First-principles data

| Formula | Symmetry | Case | Functional | V/N [Å³ per atom] | experiment |
|---|---|---|---|---|---|
| orthorhombic AuFrSe | Cmcm, #63 | - | r2SCAN+rVV10 | 37 | - |
| hexagonal Al6Zr2Sc | P6/mmm, #191 | - | r²SCAN | 18 | - |
| AuAg5 | P4/mmm | - | PBEsol | 17 | - |
| orthorhombic ZnBa2O3 | Immm, #71 | - | WC | 17 | ZnBa2O3 (C2/c): volume = 17.36 Å³/atom (diffraction) |
| hexagonal InPd5 | P-62m, #189 | - | MACE-MPA-0 (machine-learned potential) | 16 | - |
| cubic tin telluride | - | +1% biaxial strain in the (111) plane | PBEsol | 31 | unstrained SnTe (Fm-3m): volume = 31.45 Å³/atom (diffraction) |
| GaAl2As2Sb | Cm | - | PET-OMat-S (machine-learned potential) | 26 | - |
| tetragonal Sb2O3 (antimony trioxide) | P-421c, #114 | - | r²SCAN | 18 | Sb2O3 (Fd-3m): volume = 17.10 Å³/atom (diffraction) |